| Formula | Symmetry | Case | Method | Remark | Result | measured |
|---|---|---|---|---|---|---|
| HfTaC2 | P4/mmm | - | r2SCAN | - | average DOS within approximately ±0.2 eV of the Fermi level 0.250 states/eV per atom; average band velocity magnitude at EF 8.594 10⁵ m/s | - |
| NbTaSi2 | Pmm2 | -3% uniaxial strain along [001], other dimensions held | PBEsol | - | average DOS within approximately ±0.2 eV of the Fermi level 0.374 states/eV per atom; average band velocity magnitude at EF 7.167 10⁵ m/s; E_strain 10.74 meV atom⁻¹; tension-positive uniaxial stress -7.501 GPa | - |
| GaSbSeTe2 | Imm2 | - | rev-vdW-DF2 | - | average DOS within approximately ±0.2 eV of the Fermi level 0.459 states/eV per atom | - |
| Fe2P | P-62m | spins ferromagnetic | vdW-DF-C09 | - | average DOS within approximately ±0.2 eV of the Fermi level 1.136 states/eV per atom; spin polarization near the Fermi level -45.09 %; maximum local spin moment 2.029 μ_B | Fe2P (P-62m): ordered moment 1.7 μB (single crystal, for Fe, 77 K, polarized neutron diffraction at liquid-nitrogen temperature) |
| MnIrB2P2 | P1 | at 6 GPa | r2SCAN | doubtful: the cells may differ in a second way, such as a distortion that only some of them made, so their differences needn't come from the stated change | average DOS within approximately ±0.2 eV of the Fermi level 0.109 states/eV per atom | - |
| AlLa | Pm-3m | - | rev-vdW-DF2 | - | average DOS within approximately ±0.2 eV of the Fermi level 0.413 states/eV per atom; average band velocity magnitude at EF 4.353 10⁵ m/s | - |
| HfZrVTe6 | P3m1 | - | PBE+D3(BJ) | - | average DOS within approximately ±0.2 eV of the Fermi level 0.490 states/eV per atom; spin polarization near the Fermi level 42.18 %; maximum local spin moment 1.401 μ_B | - |
| LaFeO3 | R-3c | - | PBEsol | - | average DOS within approximately ±0.2 eV of the Fermi level 0.543 states/eV per atom; spin polarization near the Fermi level -63.31 %; maximum local spin moment 2.595 μ_B | LaFeO3 (Pnma): ordered moment 4.6 μB (for Fe) |
| MnAuAl4 | I422 | +0.75% uniaxial strain along [001] | PBE | - | average DOS within approximately ±0.2 eV of the Fermi level 0.408 states/eV per atom; spin polarization near the Fermi level 9.50 %; maximum local spin moment 2.167 μ_B; tension-positive uniaxial stress 0.766 GPa | - |
| ScAg2 | I4/mmm | +1.5% uniaxial strain along [110] | LDA | - | average DOS within approximately ±0.2 eV of the Fermi level 0.439 states/eV per atom | - |
| ZrNiGe2Si2 | C2 | - | r2SCAN | - | average DOS within approximately ±0.2 eV of the Fermi level 0.475 states/eV per atom | - |
| C40 TaGe2 | - | -3% biaxial strain in the (10-10) plane | r2SCAN | - | average DOS within approximately ±0.2 eV of the Fermi level 0.323 states/eV per atom; E_strain 40.02 meV atom⁻¹; average in-plane normal stress (+ tensile, − compressive) -13.79 GPa | - |
| MnS | P6_3/mmc | at 7.5 GPa | r2SCAN | - | average DOS within approximately ±0.2 eV of the Fermi level 0.121 states/eV per atom; maximum local spin moment 3.357 μ_B | MnS (α, Fm-3m) at ambient pressure: ordered moment 5 μB (for Mn, 4.2 K) |
| Hf4VCN4 | R3m | - | TPSS | - | average DOS within approximately ±0.2 eV of the Fermi level 0.460 states/eV per atom; spin polarization near the Fermi level 37.84 %; maximum local spin moment 1.183 μ_B | - |
| WAg | Cmmm | - | PBE | - | average DOS within approximately ±0.2 eV of the Fermi level 0.692 states/eV per atom; average band velocity magnitude at EF 5.631 10⁵ m/s | - |
| NbTe2 | - | sheet | r2SCAN | - | average DOS within approximately ±0.2 eV of the Fermi level 0.961 states/eV per atom | - |
| Fe2CoNi | P4/mmm | -1% biaxial strain in the (001) plane | r2SCAN | - | average DOS within approximately ±0.2 eV of the Fermi level 0.886 states/eV per atom; average band velocity magnitude at EF 3.358 10⁵ m/s; spin polarization near the Fermi level -70.93 %; maximum local spin moment 3.260 μ_B | - |
| ZrWS2 | Pmm2 | - | PW91 | - | average DOS within approximately ±0.2 eV of the Fermi level 0.546 states/eV per atom; average band velocity magnitude at EF 4.617 10⁵ m/s | - |
| SbFeO3 | R3c | no spin | LDA | - | average DOS within approximately ±0.2 eV of the Fermi level 0.800 states/eV per atom; relative energy vs. the run started from ferromagnetic order -28.69 meV per Fe atom | - |
| SnHg3Se3Te | P4mm | - | rev-vdW-DF2 | - | average DOS within approximately ±0.2 eV of the Fermi level 0.358 states/eV per atom | - |
| TaNbCN | P4/mmm | - | r2SCAN | - | average DOS within approximately ±0.2 eV of the Fermi level 0.388 states/eV per atom; average band velocity magnitude at EF 8.680 10⁵ m/s | - |
| IrRh2Sn | I4/mmm | +3.6% uniaxial strain along [001], other dimensions held | PBE | - | average DOS within approximately ±0.2 eV of the Fermi level 1.307 states/eV per atom; average band velocity magnitude at EF 2.026 10⁵ m/s; E_strain 19.17 meV atom⁻¹; tension-positive uniaxial stress 10.43 GPa | - |
| Ca2Mg3Si | R-3m | - | PBE | - | average DOS within approximately ±0.2 eV of the Fermi level 0.669 states/eV per atom | - |
| GaB3N2As2 | R3m | - | rev-vdW-DF2 | - | average DOS within approximately ±0.2 eV of the Fermi level 0.028 states/eV per atom | - |
| Ti2BSn | P6_3/mmc | - | RPBE | - | average DOS within approximately ±0.2 eV of the Fermi level 0.352 states/eV per atom | - |
| La2TiMnO6 | Fm-3m | - | LDA | - | average DOS within approximately ±0.2 eV of the Fermi level 0.288 states/eV per atom; spin polarization near the Fermi level -96.88 %; maximum local spin moment 1.074 μ_B | - |
| HfTi2TaSi4 | Pmmm | at 16 GPa | PBE | - | average DOS within approximately ±0.2 eV of the Fermi level 0.497 states/eV per atom | - |
| SrCaTa2O6 | Imm2 | - | LAK | - | average DOS within approximately ±0.2 eV of the Fermi level 0.279 states/eV per atom | - |
| GdCo2Ge2 | I4/mmm | - | PBEsol | - | average DOS within approximately ±0.2 eV of the Fermi level 0.705 states/eV per atom; maximum local spin moment 6.793 μ_B | - |
| WVSeTe3 | P3m1 | on the lattice of WMoSeTe3 | PBE | doubtful | average DOS within approximately ±0.2 eV of the Fermi level 0.267 states/eV per atom; spin polarization near the Fermi level -37.26 % | - |
| full-Heusler FeCo2In | - | - | PBE | doubtful | average DOS within approximately ±0.2 eV of the Fermi level 0.321 states/eV per atom; spin polarization near the Fermi level 29.16 % | - |
| MnCoNi | P3m1 | - | LDA | - | average DOS within approximately ±0.2 eV of the Fermi level 1.807 states/eV per atom; average band velocity magnitude at EF 1.834 10⁵ m/s; spin polarization near the Fermi level 20.58 %; maximum local spin moment 1.990 μ_B | - |